Compound & Symmetry & Case & Functional & Remark & Result & experiment \\
\hline
lithium peroxide & P4$_{2}$/mmc, #131 & - & GGA-PBEsol & - & formation energy -1.17 eV/atom & Li2O2 (P63/mmc): formation enthalpy = -636 kJ/mol (298 K) \\
stishovite (silica) & P4$_{2}$/mnm, #136 & - & HSE06@PBE & - & calculated band gap 7.69 eV & optical gap = 8.75 eV (single crystal, 290 K, optical absorption threshold) \\
strontium bromide iodide & P4/nmm, #129 & at 0.5 GPa & GGA-PBE & - & volume 38.4 Å³/atom & - \\
cubic SrF2 & Fm-3m & - & HSE03 & - & calculated band gap 8.82 eV & - \\
lithium titanium silicate & P4/nmm, #129 & +1.5% biaxial (001) strain at constant perpendicular cell length & r²SCAN & - & hole mass (harmonic mean over directions) 1.540 m_e; energy relative to the unstrained cell 4.245 meV/atom; mean in-plane stress, positive in tension 4.959 GPa & - \\
Ca$_{3}$TiCBi$_{2}$ & P-6m2, #187 & - & SevenNet-l3i5 (machine-learned potential) & - & volume 25.9 Å³/atom & - \\
GaInO3 & R32 & -0.75% uniaxial strain along [0001] & r²SCAN & doubtful & hole mass (harmonic mean over directions) 2.591 m_e & - \\
MoTaS$_{2}$Se$_{2}$ & P-6m2, #187 & - & r²SCAN & doubtful: it includes the strain energy of another functional's geometry & formation energy -0.97 eV/atom & - \\
CdMgC$_{2}$S$_{6}$ & R-3, #148 & ε$_{biax}$ = -0.5% in the (0001) plane & r²SCAN & - & hole mass (harmonic mean over directions) 1.120 m_e; energy relative to the unstrained cell 0.374 meV/atom; mean in-plane stress, positive in tension -0.583 GPa & - \\
GaSc3O6 & R3 & +1% biaxial strain in the (0001) plane & rev-vdW-DF2 & - & electron effective mass 1.90 m_e & - \\
HfSi$_{4}$C$_{5}$ & R3m, #160 & - & GGA-PBE & - & volume 11.5 Å³/atom & - \\
Sr$_{2}$HfZrO$_{6}$ & Fm-3m, #225 & - & HSE06@PBE & - & calculated band gap 5.39 eV & - \\